At the r²SCAN level, aluminum orthotantalate (AlTaO4) in I41md (temperature: 300) shows a lattice contribution to the c-axis thermal conductivity at 300 K from Boltzmann transport theory at the r2SCAN level of 10.62 W/mK. Experimentally, AlTaO4 (C2/m) has a thermal conductivity of 3.9 W/(m K) (polycrystal, 94.5% dense, 298 K, laser flash with DSC heat capacity).
At the r2SCAN+rVV10 level, Ba4PtP2 in I-42d (temperature: 300) shows a lattice contribution to the c-axis thermal conductivity at 300 K from Boltzmann transport theory at the r2SCAN level of 1.25 W/mK.
According to r2SCAN+rVV10, ordered Mg0.75Hg0.25Te in P-4m2 (temperature: 300) has a lattice contribution to the c-axis thermal conductivity at 300 K from Boltzmann transport theory at the r2SCAN level of 0.91 W/mK.
According to r²SCAN, CuB3S4 in C2/m (temperature: 300) has a lattice contribution to the c-axis thermal conductivity at 300 K from Boltzmann transport theory at the r2SCAN level of 2.88 W/mK.